crystal	symmetry	system	method	result	measured
iron gold silicide (FeAuSi2)	No. 31	-	r2SCAN meta-GGA	D(E) averaged from about 0.2 eV below to about 0.2 eV above E_F 0.216 states/eV per atom; spin polarization P close to the Fermi level 46.14 %; max. atomic spin moment m_s 1.361 μ_B	-
manganese cobalt phosphide (MnCoP)	No. 189	under biaxial strain of +2.4% in the (0001) plane, other dimensions fixed	DFT (PBE)	total magnetic moment per atom 1.0 μB per atom	unstrained MnCoP (Pnma): net moment 1.01 μB/atom (from the magnetisation)
CdMnO2	R-3m	-	DFT-LDA	total magnetic moment per atom 1.2 μB per atom	-
magnesium yttrium hydride (MgY2H8)	-	2D sheet	DFT-LDA	lowest zone-center optical phonon frequency (negative if imaginary) -347.7 1/cm	-
tricalcium tungstate (Ca3WO6)	No. 148	biaxial ε_∥ = -2%, (0001) plane	r2SCAN meta-GGA	energy difference ΔE with respect to the unstrained lattice 6.899 meV/atom; average in-plane stress (tensile positive) -3.781 GPa	-
FeNbO2Se2	P2/m	spins alternating (100) planes	rev-vdW-DF2	total magnetic moment per atom 0.0 μB per atom	-
ordered Ga0.4Al0.6P	No. 5	-	DFT-LDA	V/N 20 Å3/atom	-
2H-aluminum monophosphide	-	biaxial ε_∥ = +1%, (0001) plane	r2SCAN meta-GGA	lowest zone-center optical phonon frequency (negative if imaginary) 112.6 1/cm	-
BiSbSe2Te	No. 160	biaxial ε_∥ = -1.5%, (0001) plane	revPBE+D3	energy difference ΔE with respect to the unstrained lattice 3.418 meV/atom; average in-plane stress (tensile positive) -1.214 GPa	-
Ti-Cu-Ni-Al compound Ti2CuNiAl8	No. 123	-	SevenNet-l3i5 (machine-learned potential)	G_VRH 43.57 GPa; Young's modulus (Voigt–Reuss–Hill average) 113.7 GPa; C11 117.2 GPa; C12 80.18 GPa; C13 74.17 GPa; C33 203.0 GPa	-
ilmenite sodium metaantimonate	-	biaxial ε_∥ = +0.5%, (0001) plane	r2SCAN meta-GGA	V/N 13 Å3/atom	unstrained NaSbO3 (R-3): volume 12.92 Å³/atom (diffraction)
ordered AlP0.5As0.5	No. 160	uniaxial strain ∥ [1-100]: -0.5%	DFT (PBEsol)	strain averaged over the two transverse directions 0.131 %	-
Au-Al compound Au2Al	No. 194	-	vdW-DF	D(E) averaged from about 0.2 eV below to about 0.2 eV above E_F 0.240 states/eV per atom	-
orthorhombic magnesium silicon nitride	No. 33	biaxial ε_∥ = +1.6%, (001) plane	DFT (PBE)	V/N 11 Å3/atom	-
ordered Mg0.5Cd0.5Se	No. 156	-	DFT (PBEsol)	calculated density 4.497 g cm⁻³; mean nearest-neighbor separation 2.592 Å; unit-cell parameter a 4.265 Å; c-axis lattice parameter 6.906 Å; mean distance between the selenium site and the 4 closest atoms 2.605 Å	-
hexagonal diamond elemental silicon	No. 194	uniaxial strain ∥ [0001]: +2.4%	modified Tersoff (force field)	energy difference ΔE with respect to the unstrained lattice 6.699 meV/atom; tension-positive uniaxial stress 4.437 GPa	-
W2MoReSe8	Pm	-	PBE+D3(BJ)	unit-cell parameter a 5.914 Å; b lattice parameter 3.250 Å; c-axis lattice parameter 12.71 Å; calculated density 8.755 g cm⁻³; mean nearest-neighbor separation 2.531 Å; angle β between the conventional lattice vectors a and c 95.84 degrees	-
Mn-Fe-Co compound MnFeCo2	No. 123	-	DFT (PBE)	calculated density 8.143 g cm⁻³; mean nearest-neighbor separation 2.464 Å; unit-cell parameter a 2.855 Å; c-axis lattice parameter 5.718 Å; mean distance between the cobalt site and the 12 closest atoms 2.595 Å	-
lutetium orthotantalate (LuTaO4)	No. 4	-	DFT (PBE)	calculated density 9.880 g cm⁻³; mean nearest-neighbor separation 2.039 Å; unit-cell parameter a 5.147 Å; b lattice parameter 5.175 Å; c-axis lattice parameter 5.363 Å; angle β between the conventional lattice vectors a and c 98.87 degrees	LuTaO4 (phase not stated): density 9.75 g/cm³
ordered Si0.5Sn0.5	No. 194	-	DFT-LDA	D(E) averaged from about 0.2 eV below to about 0.2 eV above E_F 0.518 states/eV per atom; mean magnitude of the group velocity on the Fermi surface 10.60 10⁵ m/s	-
PtSe2	-	sheet	revPBE	ionization energy 5.7 eV	-
lithium silver chloride (LiAgCl2)	No. 141	-	DFT-LDA	V/N 18 Å3/atom	-
BaMg2Bi2	P-3m1	-	PET-OMat-S (machine-learned potential)	bulk modulus K 32 GPa	-
VTi3Si2Ge2	No. 47	-	r2SCAN meta-GGA	D(E) averaged from about 0.2 eV below to about 0.2 eV above E_F 0.584 states/eV per atom	-